DFT results

| Crystal | Symmetry | System | experiment | Functional | Remark | Calculated band gap Eg [eV] |
|---|---|---|---|---|---|---|
| orthorhombic BiSbS₃ | Pnma | - | - | HSE06+D3 | - | 1.61 |
| hexagonal LuAP | P6₃cm | - | - | an optimally tuned hybrid with spin-orbit coupling | - | 6.87 |
| rhombohedral CaKAsO₄ | R3̄ | - | - | hybrid DFT (HSE06) | - | 5.81 |
| tetragonal Ga₂Sr₃O₆ | I4/mmm | - | - | QSGW | - | 4.95 |
| defect chalcopyrite ZnGa2Te4 | I-4 | - | band gap 1.35 eV (defect chalcopyrite, 298 K, structure assignment uncertain) | DD-r²SCANH with spin-orbit coupling | - | 1.64 |
| Ba2Fe2O7 | R3m | - | - | DFT (r2SCAN) | - | 0.00 |
| Ca3Ga2Ge3O12 | Ia-3d | - | - | hybrid DFT (HSE06) | - | 5.12 |
| triclinic MoLuO₄ | P1̄ | no spin | - | r²SCAN+rVV10 | - | 1.00 |
| Lu2CdS4 | Fd-3m | - | band gap 2.5 eV (powder, 300 K, optical) | hybrid DFT (HSE06) | - | 2.15 |
| TlAsSe2 | P21/c | - | - | DFT (r2SCAN) | - | 1.30 |
| β-Ga2Se3 | Cc | - | band gap 1.98 eV (β, 300 K, electrical) | G0W0 with spin-orbit coupling | - | 2.43 |
| monoclinic Ti₁₅HfPb₈O₄₈ | Cm | - | - | B3LYP | - | 2.47 |
| rhombohedral Cr₃Mg₂DyS₈ | R3̄m | - | - | hybrid DFT (HSE06) | 4f levels left out | 2.52 |
| chalcopyrite GaInP₂ | - | - | Ga0.5In0.5P (alloy, F-43m): band gap 1.9 eV (298 K, direct, random alloy (disordered Ga/In)) | hybrid DFT (HSE06) | - | 1.97 |
| tetragonal Sn₂BeMgAs₄ | I4̄ | - | - | DFT (r2SCAN) | - | 0.91 |
| hexagonal holmium(III) oxide | - | - | Ho2O3 (Ia-3): band gap 5.42 eV | hybrid DFT (HSE06) | 4f levels left out | 5.83 |